RbZn(SO4)Cl (P21/c): calculated and measured properties

Volume
- calculated, r2SCAN: 18.28 Å³/atom
- expt.: 18.04 Å³/atom (diffraction)